First-principles data

[DFT-LDA] Ra₃Sn₂Te₆ (radium tin telluride) [R3̄c, #167], compare: mixture: V0 (LDA) = 41.17 A^3/atom, E_form calculated within the LDA = -0.937 eV per atom
[r²SCAN+rVV10] GeMnO₆Sr₂ [Fm3̄m, #225]: volume = 10.9 A^3/atom
[r²SCAN+rVV10] Os2TiSn [Fm-3m]: net spin moment = 0.00 μ_B/atom
[r2SCAN meta-GGA] C15 NbCr2 [Fd-3m]: volume = 13.8 A^3/atom; vs experimental value: volume 14.13 Å³/atom (diffraction)
[HSE06 hybrid DFT] Ge₈N₁₀Zn [R3̄, #148]: calculated energy band gap = 3.00 eV
[r2SCAN meta-GGA] Al₄As₆Ga₃Sb [C2, #5], (302̄) face: γ_surf = 0.75 J/m^2
[HSE06 hybrid DFT] BiCuPtS3 [P212121]: volume = 20.6 A^3/atom; vs experimental value: volume 20.32 Å³/atom (diffraction)
[r²SCAN+rVV10] ArXe₃₅ [P6̄m2, #187], (213̄1) face: γ_surf = 0.07 J/m^2
[HSEsol] CuMg7Hg23BS32 [Cm]: E_form = -0.54 eV per atom
[HSE06 hybrid DFT] Ni₆Al₂O₉ (nickel aluminum oxide) [P3̄1m, #162]: calculated smallest direct band-gap energy Eg,dir = 5.09 eV, mass per unit volume = 5.87 g/cm³, decomposition energy (negative if stable) = 59 meV per atom
[r²SCAN+rVV10] Bi₄Br₂₁Sb₃ [R3̄, #148]: net spin moment = 0.00 μ_B/atom
[r²SCAN+rVV10] Rb₂Ag₁₇ intermetallic [Fmmm, #69]: net spin moment = 0.00 μ_B/atom
[r²SCAN+rVV10, against HSE06's band edges] InAl₂Sb₃ (indium aluminum antimonide) [P6₃mc, #186], H interstitial defect (Hᵢ): position of the defect's donor level below E_CBM = 1.12 eV, energy of the defect's acceptor level (E_VBM = 0) = 0.24 eV, ionization energy of the deepest defect level, measured from the nearer band edge = 0.24 eV, defect formation energy of interstitial hydrogen in the +1 charge state for EF at the top of the valence band = 1.59 eV
[r2SCAN meta-GGA] TiV₂Tc₂ intermetallic [I4/mmm, #139], (215) face: workfunction = 3.96 eV
[DFT (PBEsol)] Ca₅LuGe₃ (calcium lutetium germanide) [Imm2, #44], (010) face: workfunction = 2.74 eV
[r2SCAN meta-GGA] Lu2Sc4WN8 [Imm2]: E_form = -1.75 eV per atom
[r2SCAN meta-GGA] Li₆ThZr₂N₆ (lithium thorium zirconium nitride) [P3̄1m, #162]: E_form = -1.24 eV per atom
[r2SCAN meta-GGA] Lu₆Ni₁₆Ge₇ (lutetium nickel germanide) [Fm3̄m, #225], H interstitial defect (Hᵢ) (remark: in a cell of 29 atoms): binding energy of a single interstitial H atom = 1.12 eV, relaxation volume Ω_rel of an interstitial hydrogen atom = -1.7 Å^3
[r²SCAN+rVV10] KNaTl₂Te₄ (potassium sodium thallium telluride) [P4/mcc, #124]: mass per unit volume = 6.25 g/cm³, decomposition energy (negative if stable) = 34 meV per atom, E_coh = 2.68 eV per atom
[r2SCAN meta-GGA] BaCaTiO₄ (barium calcium titanium oxide) [P2₁/c, #14]: net spin moment = 0.00 μ_B/atom
[r²SCAN+rVV10] BCuF₆ [C2/m, #12]: volume = 11.3 A^3/atom
[r2SCAN meta-GGA] Sc₃Ni₈Pt intermetallic [R3m, #160]: volume = 13.0 A^3/atom
[r²SCAN+rVV10] CdLi₂S₄Si [I4̄2m, #121]: calculated energy band gap = 1.82 eV; vs experimental value: CdLi2S4Si (orthorhombic, Pmn21): band gap 3.76 eV
[r²SCAN+U] Ca14Ti13H4O38 [Pm]: net spin moment = 0.00 μ_B/atom